With HSE06, we obtain for La2ThO5 in R-3m a calculated minimum direct band gap of 5.70 eV, a crystallographic density Dx of 7.83 g/cm3 and a formation energy with respect to competing phases of 17 meV per atom.

Calculations on ReBaO3N in P41 with DD-r²SCANH with spin-orbit coupling yield an energy by which the lowest direct gap exceeds the band gap with the DD-r2SCANH functional of 0.00 eV.

Calculations on Rb3GdCl6 in P21/c with r²SCAN+rVV10 yield a formation enthalpy of -2.48 eV/atom.

Calculations on ordered Ba0.75Ca0.25Se in P-3m1 with r2SCAN (remark: the crystal is unstable) yield an energy cost of selenium loss to the elemental solid of 3.90 eV per Se atom.

With G0W0 from HSE06, we obtain for PtCs2C2 in P-3m1 (start: HSE06) a lowest direct QP gap from one-shot GW starting from HSE06 of 2.55 eV and an Eg^dir − Eg (HSE06+G0W0) of 0.00 eV.

Calculations on Cu4SiS4 in P-43m with r²SCAN+rVV10 yield a crystallographic density Dx of 4.72 g/cm3, a formation energy with respect to competing phases of 116 meV per atom and a cohesive energy of the solid of 4.10 eV/atom.

Calculations on Rb2(OH)2·H2O in Imm2 with r²SCAN+rVV10 yield a crystallographic density Dx of 3.02 g/cm3, a formation energy with respect to competing phases of 26 meV per atom and a cohesive energy of the solid of 3.52 eV/atom.

Calculations on InAuCs2Br6 in Fm-3m with r²SCAN+rVV10 yield a magnetic moment of 0.00 μB per atom.

With r²SCAN+rVV10, we obtain for MnCs2Cl6 in Fm-3m a maximum local magnetic moment of 2.91 μ_B, a saturation magnetic polarisation Js of 0.00 T and an energy of the lowest non-ferromagnetic order relative to the ferromagnetic state of -2 meV per magnetic atom.

With r²SCAN+U, we obtain for LaFeO3 in R-3 a formation enthalpy of -2.62 eV/atom. Experiment gives LaFeO3 (Pnma) a formation enthalpy of -1351 kJ/mol, or -2.801 eV/atom (compiled experimental thermochemistry).

Calculations on CuCs5O3 in P4/mmm with PBE yield a proportion of oxygen p states at the valence band edge of 51 % and a Cu-d weight at the VB edge of 43 %.

With r2SCAN, we obtain for YZnAl in P63/mmc a rigidity modulus of 60 GPa and an elastic modulus of 143 GPa.

Calculations on Pb2HF10P in P-1 with r²SCAN+rVV10 yield a magnetic moment of 0.00 μB per atom.

Calculations on Ni2LuSi2 in I4/mmm with r2SCAN yield a rigidity modulus of 75 GPa and an elastic modulus of 193 GPa.

Calculations on AgV2O10P2 in P21/c with r²SCAN+U yield a mean atomic volume of 12.0 Å³/atom. When it is measured, the volume is 12.06 Å³/atom (diffraction).

Calculations on CdCs2Br2Cl2 in P21/m with r²SCAN+rVV10 yield a magnetic moment of 0.00 μB per atom.

Calculations on CrPCl8 in C2/c with r²SCAN+rVV10 yield a crystallographic density Dx of 2.41 g/cm3, a formation energy with respect to competing phases of 22 meV per atom and a cohesive energy of the solid of 2.89 eV/atom.

With G0W0 with the Bethe-Salpeter equation (from r²SCAN), we obtain for inverse perovskite lithium barium hydride a G0W0-BSE energy of the first direct exciton of 4.45 eV and a calculated exciton binding energy Eb accounted for in the optical band gap of 0.19 eV.

With PBE, we obtain for NbTiZr in P3m1 a magnetic moment of 0.00 μB per atom.

Calculations on CaLiSb in P4/nmm with PBE yield a crystallographic density Dx of 3.71 g/cm3, a formation energy with respect to competing phases of 20 meV per atom and a cohesive energy of the solid of 3.00 eV/atom.

Calculations on EuBe3Al2O7 in P3m1 with r2SCAN yield a crystallographic density Dx of 4.68 g/cm3, a formation energy with respect to competing phases of 61 meV per atom and a cohesive energy of the solid of 6.21 eV/atom.

With r2SCAN, we obtain for spinel zinc ferrite in Fd-3m a magnetic moment of 0.00 μB per atom.

Calculations on Be7Na4P6 in C2 with PBE yield a calculated minimum direct band gap of 0.73 eV.

With r²SCAN+U, we obtain for MgNi4O5 in R-3m a mean atomic volume of 9.2 Å³/atom.